Computed values

We ran PBEsol on MnO6Sr2W (space group Fm-3m) and found that its maximum spin magnetic moment on a single atom is 3.322 Bohr magnetons. Experimentally, MnO6Sr2W (P21/c) has an ordered moment of 4.54 μB (for Mn, 2.4 K, neutron powder diffraction).
We ran LDA on Ba2BrF2I (space group P4mm) (1:1 superlattice) and found that its average electronic part of the relative permittivity is 3.444, its direction-averaged n(0) is 1.856 and its signed birefringence (nε − nω) is -0.046.
We ran r2SCAN on an isolated sheet of tungsten(IV) sulfide (2L, parallel orientation, S eclipsing S) and found that its electron affinity is 3.97 eV.
When GeSi2 (space group I41/amd) is calculated with vdW-DF, the average volume per atom is 22.6 Å^3/atom.